Simulation summary

DFT-r2SCAN predicts that Cd2YBiO6 in #146 has a volume per atom of 13.9 Å3/atom.
DFT-HSE06 gives Mo2Cr3Fe in #166 (+1.5% uniaxial strain along [11-20]) (remark: without LO-TO splitting) an ω_max(Γ) of 356 cm-1.
optB86b-vdW predicts that γ′-tetracobalt nitride has a volume per atom of 10.1 Å3/atom.
DFT-HSE06 gives NiAs-type titanium arsenide (at 8 GPa) a theoretical bandgap energy of 0.00 eV.
DFT-HSE06 gives Ba3Lu2O7 in #139 (+2% biaxial strain in the (110) plane) an electronic DOS in a window of about ±0.4 eV centered on the Fermi energy of 0.748 states/eV per atom, an E(ε) − E(0) of 7.029 meV per atom and a mean biaxial stress (tension positive) of 3.106 GPa.
r2SCAN+D3(BJ) gives Sb4Se3 in #62 an effective mass of electrons of 0.51 m₀.
DFT-PBEsol gives TiHfNbIr in #216 (remark: without LO-TO splitting) an ω_max(Γ) of 235 cm-1.
HISS gives La4Hf in #166 (at 2 GPa) an electronic DOS in a window of about ±0.2 eV centered on the Fermi energy of 1.130 states/eV per atom.
DFT-PBEsol gives In3Al2As4Sb in #44 a transverse elastic wave velocity in the polycrystal of 2.399 km s⁻¹ and a θD from elastic constants of 265.1 K.
DFT-PBEsol gives LiAg2NbS4 in #111 a ΔHf of -0.71 eV atom⁻¹.
Measurements on unstrained PtS2 (P-3m1) find a volume of 18.26 Å³/atom (diffraction). r2SCAN+D3(BJ) gives PtS2 in P63mc (+0.8% biaxial strain in the (0001) plane) a volume per atom of 19.3 Å3/atom.
rMS-RPBEl predicts that YIn2AlN4 in #6 has a volume per atom of 15.0 Å3/atom.
PET-OMat-S (machine-learned potential) predicts that Ga5P4Sb in #82 (remark: without LO-TO splitting) has an ω_max(Γ) of 361 cm-1.
DFT-HSE06 predicts that Ge2Nb4GaSiSb4 in I-42m has a theoretical bandgap energy of 0.00 eV.
DFT-r2SCAN predicts that CuMnAs in #129 (-3% biaxial strain in the (001) plane, other dimensions held) (remark: not the ground state; doubtful: it relaxed to a cell whose proportions differ from the given one's by over 8%) has a magnetic moment per atom of 1.40 μB per atom.
GLLB-SC predicts that ScAlN2 in #166 (-2.4% uniaxial strain along [11-20]) has a theoretical bandgap energy of 2.25 eV.
DFT-HSE06 gives TiB3 in #12 a volume per atom of 8.4 Å3/atom.
DFT-HSE06 predicts that K2S2O5 in #11 (-2.25% biaxial strain in the (001) plane) (remark: without LO-TO splitting) has an ω_max(Γ) of 1228 cm-1.
PBE0-1/3 predicts that CsNa2As in #225 has a theoretical minimum direct energy gap of 2.260 eV.
HSE12s predicts that BeHgZnTe3 in Imm2 has a theoretical minimum direct energy gap of 1.715 eV.
DFT-r2SCAN predicts that BaCu2Ga in #12 has a volume per atom of 22.4 Å3/atom.
DFT-r2SCAN gives La2PtPdP2 in #187 a unit-cell parameter a of 4.248 angstrom, a lattice constant c of 8.128 angstrom, a D_calc of 8.382 g cm⁻³, an average nearest-neighbor distance of 2.696 angstrom, a shortest center-to-vertex distance in the Pt coordination polyhedron of 2.453 angstrom and a maximum distance from Pt to its first-shell neighbors of 2.453 angstrom.
PET-OMat-S (machine-learned potential) gives MgZnO2 in #115 (-1% biaxial strain in the (001) plane) an E(ε) − E(0) of 0.908 meV per atom and a mean biaxial stress (tension positive) of -1.192 GPa.
DFT-PBEsol gives SrMg2Cu2 in Fmmm a volume per atom of 21.5 Å3/atom.
r2SCAN-L gives Ca4S3Se in #123 (at 0.5 GPa) a theoretical minimum direct energy gap of 2.494 eV.
DFT-r2SCAN gives MoIr2Al in #123 a ΔHf of -0.69 eV atom⁻¹.
WC gives SrPtAl2 in #160 (remark: doubtful: it includes the strain energy of another functional's geometry) a ΔHf of -0.73 eV atom⁻¹.
r2SCAN+SOC predicts that Rh2Al2Sn in #164 has an electronic DOS in a window of about ±0.2 eV centered on the Fermi energy of 0.400 states/eV per atom.
vdW-DF2 gives Cs2AuI in #166 (remark: without LO-TO splitting) an ω_max(Γ) of 66 cm-1.
PET-MAD-S 1.6+D3(BJ) (machine-learned potential) gives WAlO4 in #12 (+1.5% shear strain between [100] and [010]) an E(ε) − E(0) of 1.026 meV per atom and a shear stress of 2.285 GPa.
HSEsol gives Nb4VC2N3 in #187 an electronic DOS in a window of about ±0.2 eV centered on the Fermi energy of 0.351 states/eV per atom.
DFT-r2SCAN gives KGaSnSeS3 in #1 an effective mass of electrons of 0.47 m₀.